We ran LDA on O5SiZn3 (space group P4/nmm) (under biaxial strain of -0.5% in the (001) plane) and found that its electron effective mass is 0.28 electron masses.

When BaAl2ZrO6 (space group R32) is calculated with RPBE, the electron effective mass is 1.34 electron masses.

When CuAu-ordered GaAlAs2 (space group P-4m2) is calculated with PBE, the electron effective mass is 0.06 electron masses.

When InAl2As2Sb (space group Imm2) (-3% uniaxial strain along [001], other dimensions held) is calculated with r2SCAN, the electron effective mass is 0.12 electron masses.

When tausonite (O3SrTi) is calculated with PBE, the electron effective mass is 0.58 electron masses. Measurements on it find an electron mass of 1.5 mₑ (a cyclotron mass, at a low temperature, by quantum oscillations, on electron-doped single crystals).

We ran PBEsol on BN2Sc (space group P-4m2) and found that its electron effective mass is 0.66 electron masses.

When GaLuO3 (space group P63/mmc) is calculated with LAK, the electron effective mass is 0.36 electron masses.

When 2H-Se2W is calculated with PBEsol, the electron effective mass is 0.44 electron masses.

When CaHfO6SnSr (space group F-43m) is calculated with r2SCAN, the electron effective mass is 0.37 electron masses.

When Bi2O2Se (space group I4/mmm) (at 4.5 GPa) is calculated with PBEsol, the electron effective mass is 0.16 electron masses. As measured, Bi2O2Se (I4/mmm) at ambient pressure has an electron mass of 0.13 m_e (in the basal plane, Shubnikov-de Haas oscillations).

When O6Si2Ti (space group C2) (under biaxial strain of +0.75% in the (001) plane) is calculated with PBE (remark: doubtful), the electron effective mass is 4.67 electron masses.

We ran r2SCAN on HfO8Zr3 (space group Amm2) and found that its electron effective mass is 0.87 electron masses.

When a sheet of InAl2GaSe6 (+1.2% biaxial strain in its plane) is calculated with PBE, the electron effective mass is 0.41 electron masses.

We ran GLLB-SC on AlBN2 (space group P3m1) (under biaxial strain of +3% in the (0001) plane) and found that its electron effective mass is 0.57 electron masses.

We ran PBE on N8Si3Zr3 (space group R3) (under biaxial strain of -1.5% in the (0001) plane) and found that its electron effective mass is 1.17 electron masses.

We ran PBEsol on GeMg2O4Zn (space group Amm2) and found that its electron effective mass is 0.77 electron masses.

When MgSe2Zn (space group Fd-3m) is calculated with AM05, the electron effective mass is 0.22 electron masses.

When Cd3S5SeZn3 (space group P3m1) is calculated with LDA, the electron effective mass is 0.12 electron masses.

When O2SnZn (space group I4mm) is calculated with LDA, the electron effective mass is 0.24 electron masses.

When Br7FTaY (space group P1) is calculated with PBE+D3(BJ) (remark: doubtful), the electron effective mass is 2.96 electron masses.

We ran PBE on Ga8PAs7 (space group Cm) (+3.6% shear strain between [001] and [010]) (remark: doubtful: the gap is so narrow that the bands may be inverted) and found that its electron effective mass is 0.02 electron masses.

We ran PBEsol on Cs2CO3 (space group P63/mcm) (on the lattice of Tl2CO3) and found that its electron effective mass is 0.52 electron masses.

When Ag3IBr2 (space group P-3m1) is calculated with PBE, the electron effective mass is 0.18 electron masses.

When Ba2F2GaO4Sc (space group I4/mmm) (under biaxial strain of -0.5% in the (110) plane) is calculated with LDA, the electron effective mass is 0.49 electron masses.